{"formula": "alpha-cristobalite SiO2", "sg": "P43212", "case": "(001) surface, 7.0 Å film", "xc": "PBE+D3(BJ)", "remark": "doubtful: it includes the strain energy of another functional's geometry", "surface energy per unit area [J/m²]": 2.06, "experiment": "SiO2 (phase not stated): mean surface energy 0.307 J/m² (silica)"}
{"formula": "Al4SbAs3", "sg": "P-43m, #215", "xc": "PBE", "atomic volume [Å³/atom]": 25.1}
{"formula": "AgAl5", "sg": "C2/m, #12", "case": "(100) surface, 21.2 Å film", "xc": "PBEsol", "remark": "doubtful", "mean density of states in a window of roughly ±0.2 eV centred on E_F [states/eV per atom]": 0.381}
{"formula": "monoclinic gallium(II) telluride", "case": "freestanding sheet, 2 layers", "xc": "HSE06@PBE", "computed E_g [eV]": 1.46, "experiment": "GaTe (C2/m): band gap 1.67 eV (nanostructure, 4 layers, room-temperature photoluminescence peak)"}
{"formula": "LuAP", "sg": "R-3c, #167", "xc": "PBEsol", "ρ [g/cm3]": 8.533, "mean nearest-neighbour distance [Å]": 1.935, "cell parameter a [Å]": 5.205, "experiment": "LuAlO3 (perovskite, Pnma): density 8.34 g/cm³ (single crystal)"}
{"formula": "δ′-dititanium nitride", "sg": "I4_1/amd, #141", "case": "(110) surface, 4.4 Å film", "xc": "PBE", "mean density of states in a window of roughly ±0.2 eV centred on E_F [states/eV per atom]": 1.273}
{"formula": "cobalt arsenide", "sg": "Pnma, #62", "case": "neutral Co on the As site, 32-atom cell", "xc": "PBE", "average displacement of first-nearest-neighbor atoms away from the defect site [Å]": 0.058, "maximum change in position of a host atom [Å]": 0.140}
{"formula": "AuCu3-type YIn3", "sg": "Pm-3m", "case": "(111) surface, 5.3 Å film", "xc": "LDA", "WF [eV]": 3.78}
{"formula": "In3Ga2P3As2", "sg": "R3m, #160", "case": "(11-20) surface, 4.1 Å film", "xc": "PBE+D3", "remark": "doubtful: it includes the strain energy of another functional's geometry", "surface energy per unit area [J/m²]": 0.59}
{"formula": "rhombohedral germanium monoselenide", "sg": "R3m, #160", "case": "freestanding sheet, 2 layers", "xc": "rev-vdW-DF2", "remark": "doubtful", "ionization potential [eV]": 4.65, "experiment": "GeSe (orthorhombic layered, Pnma): ionisation energy 5.48 eV (XPS)"}
{"formula": "NaSrIn3P4", "sg": "P-43m", "case": "neutral In vacancy, 36-atom cell", "xc": "PBE", "total magnetization of the cell [μB]": 3.001, "largest local magnetic moment (spin contribution) [μB]": 0.192}
{"formula": "TaPbS2", "sg": "P6_3/mmc, #194", "xc": "PBEsol", "mean density of states in a window of roughly ±0.4 eV centred on E_F [states/eV per atom]": 0.326}
{"formula": "Zr5C2N3", "sg": "C2/m", "case": "(100) surface, 14.6 Å film", "xc": "r2SCAN", "WF [eV]": 2.44}
{"formula": "Na3LiS4", "sg": "P-6m2, #187", "case": "(11-20) surface, 10.8 Å film", "xc": "PBEsol", "surface energy per unit area [J/m²]": 0.37}
{"formula": "pyrite-type osmium diselenide", "case": "(001) surface, 8.9 Å film", "xc": "PBEsol", "surface energy per unit area [J/m²]": 1.39}
{"formula": "α-aluminum", "case": "(001) surface, 6.0 Å film", "xc": "optB88-vdW", "surface energy per unit area [J/m²]": 0.90, "experiment": "Al (Fm-3m): mean surface energy 1.08 J/m² (solid at melting point)"}
{"formula": "BiSbSe3", "case": "freestanding sheet", "xc": "HSEsol", "computed maximum gap around the Fermi energy [eV]": 1.076, "computed energy gap between occupied and unoccupied states [eV]": 1.076}
{"formula": "3R-MoTe2", "sg": "R3m", "case": "sheet, 1 layer", "xc": "rVV10", "formation energy per atom [eV per atom]": -0.06}
{"formula": "InAlSe3", "sg": "R32, #155", "xc": "PET-OMat-S+D3(BJ) (machine-learned potential)", "formation energy per atom [eV per atom]": -0.61}
{"formula": "InGaAl2P4", "sg": "P3m1", "case": "(11-20) surface, 7.8 Å film", "xc": "PBE", "electron affinity [eV]": 3.64}
{"formula": "GaAlO3", "sg": "R3c, #161", "case": "(11-20) surface, 4.9 Å film", "xc": "LDA", "electron affinity [eV]": 5.10}
{"formula": "HfZrVN3", "sg": "P3m1, #156", "case": "Zr-site W, 1 in 4", "xc": "vdW-DF-cx", "spin polarisation of the electronic states near the Fermi level [%]": -1.46, "total magnetization of the cell [μB]": 0.294, "largest local magnetic moment (spin contribution) [μB]": 0.332}
{"formula": "RuFeCl6", "sg": "P-31m, #162", "case": "neutral Fe interstitial, 24-atom cell", "xc": "vdW-DF-cx", "mean density of states in a window of roughly ±0.4 eV centred on E_F [states/eV per atom]": 0.836, "spin polarisation of the electronic states near the Fermi level [%]": -34.96, "total magnetization of the cell [μB]": 17.77, "largest local magnetic moment (spin contribution) [μB]": 3.612}
{"formula": "PbBiFeTiO6", "sg": "Imm2, #44", "xc": "HSEsol", "magnetic moment [Bohr magnetons per atom]": 0.50}
{"formula": "zinc-blende CdS", "sg": "F-43m", "xc": "Stillinger-Weber (force field)", "atomic volume [Å³/atom]": 24.8, "experiment": "volume 24.81 Å³/atom (diffraction)"}
{"formula": "α-quartz germania", "case": "(0001) surface, 7.6 Å film", "xc": "PBE0@PBE", "electron affinity [eV]": 4.82}
{"formula": "Cd2SSe", "sg": "P3m1, #156", "xc": "r2SCAN", "cell parameter a [Å]": 4.253, "unit-cell edge length c [Å]": 20.80}
{"formula": "TaMoCo6", "sg": "P4/mmm, #123", "xc": "PBEsol", "mean density of states in a window of roughly ±0.4 eV centred on E_F [states/eV per atom]": 0.931}
{"formula": "TiNiAl4", "sg": "Amm2, #38", "xc": "PET-OMat-S (machine-learned potential)", "formation energy per atom [eV per atom]": -0.38}
{"formula": "Ge2ScSbTe5", "sg": "Cm, #8", "case": "(010) surface, 11.9 Å film", "xc": "HSE06", "electron affinity [eV]": 3.77}
{"formula": "Y3LuO6", "sg": "R3", "xc": "HSE06@PBE", "computed maximum gap around the Fermi energy [eV]": 6.263, "computed energy gap between occupied and unoccupied states [eV]": 6.263}
{"formula": "Cd6Mg5HgS6Te6", "sg": "P31m", "xc": "PBEsol+D3(BJ)", "directionally averaged hole effective mass (harmonic mean) [m0]": 0.269}